1. lithium indium ditelluride [P3m1, trigonal]: r2SCAN computed smallest direct gap 0.356 eV; vs experiment: LiInTe2 (tetragonal, I-42d): band gap 1.5 eV (direct)
2. Hf3CN2 [I4/mmm, tetragonal]: PBE lattice constant a 3.227 Å, lattice constant c 13.79 Å, density 13.31 g/cm³, mean distance to the nearest neighbour 2.268 Å, shortest distance between two atoms 2.253 Å
3. chromium(II) telluride [Fm-3m, cubic], iron at the chromium position (Fe(Cr)), 1 in every 16 substituted: vdW-DF-C09 density of states within about 0.4 eV of the Fermi level 0.547 states/eV per atom, spin polarisation near the Fermi level 48.59 %, net spin moment of the cell 63.02 μB, largest spin moment on one atom 4.061 μB
4. InAlSe3 [R32]: PET-MAD-S 1.6 (machine-learned potential) volume 23.1 Å³ per atom
5. InGaAl2Sb4 [P1], Mg substituting for In, 1 in 4: PBEsol lattice constant a 4.378 Å, lattice constant b 7.632 Å, lattice constant c 7.672 Å, mean distance from the doped site to its 4 nearest neighbours 2.763 Å, change in volume per atom -0.359 %
6. VTaC2 [R-3m, rhombohedral]: r2SCAN density of states within about 0.4 eV of the Fermi level 0.409 states/eV per atom
7. Mg3Zn2CdO6 [Pm, monoclinic]: r2SCAN (remark: doubtful) hole mass (harmonic mean over directions) 0.972 m_e
8. Mg6Al2ScGaO12 [Pm, monoclinic]: r2SCAN (remark: doubtful: it includes the strain energy of another functional's geometry) energy of mixing from Mg3AlGaO6 and Mg3AlScO6 in the R3m structure -3.850 meV/atom
9. tetradymite-type Bi2Te2Se [R-3m, rhombohedral], nanosheet, layer count 3: PBE+D3 computed band gap 0.51 eV; vs experiment: bulk Bi2Te2Se (kawazulite, rhombohedral tetradymite-type, R-3m): band gap 0.3 eV (single crystal, 295 K, infrared reflectance with Kramers-Kronig analysis)
10. Co3Pt5GeSi7 [Pm, monoclinic]: MACE-MPA-0 (machine-learned potential) shear modulus (Hill average) 77.57 GPa, Young's modulus (Hill average) 203.9 GPa, Poisson's ratio (Hill average) 0.315
11. Sc2TiSiO7 [Cm, monoclinic]: PBE (remark: doubtful) electron effective mass 3.17 electron masses
12. CoCu(11-20) surface [P-6m2, hexagonal], t_film = 8.6 Å: PBEsol mean distance to the nearest neighbour 2.368 Å, distance between the film's outermost nuclei 7.380 Å, shortest distance between two atoms 2.280 Å
13. HgP4(010) surface [P2_1/c, monoclinic], t_film = 15.6 Å: LDA ionization energy 5.14 eV
14. Sn2S3Te(110) surface [Imm2, orthorhombic], t_film = 10.9 Å: revPBE+D3(BJ) electron affinity 5.23 eV
15. InAlN2 [Pmc2_1, orthorhombic], neutral aluminum monovacancy (V(Al)), 32-site supercell, all Δμ = 0 relative to the elemental phases: MACE-MPA-0+D3(BJ) (machine-learned potential) formation energy 8.70 eV
16. germanium-IV: GFN1-xTB (tight binding) volume 22.6 Å³ per atom; vs experiment: Ge (Fd-3m): volume 22.64 Å³/atom (298 K, diffraction)